We ran HISS on the (110) surface of Ca5Pd4Au (space group P4/mmm) (9.9 Å film) and found that its computed band gap is 0.00 eV.

We ran rev-vdW-DF2 on Mg incorporated on the Pt sublattice (Mg_{Pt}) in L1₂-ordered AgPt3 (1 in 24) and found that its average DOS within approximately ±0.4 eV of the Fermi level is 0.876 states/eV per atom.

We ran HISS on Ir incorporated on the Co sublattice (Ir_{Co}) in CoTaGe (space group F-43m) (1 in 8) and found that its computed maximum bandgap in the neighbourhood of the Fermi energy is 1.571 eV and its computed ε(lowest unoccupied) − ε(highest occupied) is 1.571 eV.

In experiments on CsV2S2O (P4/mmm), a = 3.946, c = 7.479 Å (X-ray diffraction). When CsV2S2O (space group P4/mmm) is calculated with r2SCAN, the cell length a is 3.967 angstrom and the c-axis length is 7.581 angstrom.

When the neutral Br vacancy (V_{Br}) (site 2 of 2) in titanium dibromide (space group C2/m) (36-atom cell) is calculated with HISS (remark: doubtful: the cells may be in different spin or electronic states, so their differences needn't come from the stated change), the computed maximum bandgap in the neighbourhood of the Fermi energy is 1.952 eV.

We ran r2SCAN on a (100) slab of Cu2Ag2Co3 (space group I4mm) (6.6 Å film) and found that its net magnetic moment μ is 0.81 μB/atom.

When a (001) slab of Pd4PtTa2 (space group C2/m) (12.6 Å film) is calculated with PBEsol+SOC, the average DOS within approximately ±0.2 eV of the Fermi level is 0.560 states/eV per atom.

We ran BEEF-vdW on a (010) slab of MnCuSrSe3 (space group P2_1/m) (7.8 Å film) and found that its work function φ is 4.33 eV.

We ran PBEsol on SnBaS3 (space group Pnma) and found that its mean atomic volume is 25.1 Å³/atom.

We ran PET-MAD-S 1.6 (machine-learned potential) on a (110) slab of ZnAuZr2 (space group P4/mmm) (8.7 Å film) and found that its surface energy is 1.68 J/m^2.

We ran MACE-MPA-0 (machine-learned potential) on Pt incorporated on the Ti sublattice (Pt_{Ti}) in TiInTl2Cl6 (space group R-3) (1 in 4) and found that its substitution energy is 4.52 eV.

When Ag2PdCoF6 (space group P-1) is calculated with r2SCAN (remark: doubtful), the reciprocal of the direction-averaged inverse hole effective mass is 5.245 m_0.

We ran PET-OMat-S (machine-learned potential) on the neutral Co vacancy (V_{Co}) (site 3 of 3) in Co3Fe13 (space group P4/mmm) (32-atom cell, Co-rich) and found that its formation energy E_f is 2.22 eV.

When the (110) surface of Y3CuO6 (space group P-1) (11.5 Å film) is calculated with PBEsol, the ionization energy is 5.65 eV.

When a (11-20) slab of In5NP3As (space group R3m) (4.1 Å film) is calculated with r2SCAN, the average nearest-neighbor distance is 2.376 angstrom, the extent of the slab's atomic coordinates along the surface normal is 3.010 angstrom and the minimum atomic pair distance r_min is 2.068 angstrom.

When a (100) slab of Pd8Cr (space group I4/mmm) (12.3 Å film) is calculated with PBEsol (remark: not the ground state), the average DOS within approximately ±0.2 eV of the Fermi level is 1.734 states/eV per atom, the spin polarization near E_F is 35.63 % and the largest atomic spin magnetic moment is 2.752 Bohr magnetons.